rock salt RbCl (Fm-3m) was studied in DFT (LDA), where its bulk elastic modulus equals 22 GPa. When it is measured, the bulk modulus is 16.2 GPa. Pb2CdSnTe4 (P2/m) was studied in BEEF-vdW, where its bulk elastic modulus equals 37 GPa. Within DFT-PBEsol, IrCu5 (R32) is found to have a bulk elastic modulus of 197 GPa. Cd2Al (Cmmm) was studied in PET-OMAD-S (machine-learned potential), where its bulk elastic modulus equals 61 GPa. CaSn3Te4 (Pm-3m) was studied in DFT (LDA), where its bulk elastic modulus equals 50 GPa. Within PET-OMAD-S (machine-learned potential), RuRhPtAl3 (Amm2) is found to have a bulk elastic modulus of 197 GPa. Within PET-OMAD-S (machine-learned potential), Y6In2O (Fm-3m) is found to have a bulk elastic modulus of 64 GPa. Cs2KRbAu2P2 (Pm) was studied in SevenNet-l3i5 (machine-learned potential), where its bulk elastic modulus equals 14 GPa.